DFT results

formula  symmetry  functional  volume [Å³/atom]  observed
ZrMoSi  Pnma  r2SCAN  16.9  -
Pb₂HgHf₆  #189  r2SCAN+rVV10  22.1  -
InAuMgCa  #36  PET-MAD-S 1.6 (machine-learned potential)  23.3  -
Bi₂SSeCl₂  #8  PET-OMAD-S+D3(BJ) (machine-learned potential)  26.7  -
CuWTi  #129  r2SCAN+D3(BJ)  14.3  -
rutile tungsten dioxide  #136  PET-OMAD-S (machine-learned potential)  11.0  WO2 (P21/c): volume 11.09 Å³/atom (diffraction)
Ba2CaS3  Immm  PET-MAD-S 1.6+D3(BJ) (machine-learned potential)  29.3  -
Al2PSb  Fdd2  r2SCAN  24.6  -
LuYbO₂Cl₂  #10  rev-vdW-DF2  18.2  -
NpS2  P4/nmm  PBEsol  18.4  -
zinc diphosphide  #33  PBEsol  19.4  ZnP2 (P43212): volume 19.82 Å³/atom (diffraction)
dinickel silicide  #129  r2SCAN  11.2  Ni2Si (P63/mmc): volume 10.51 Å³/atom (diffraction)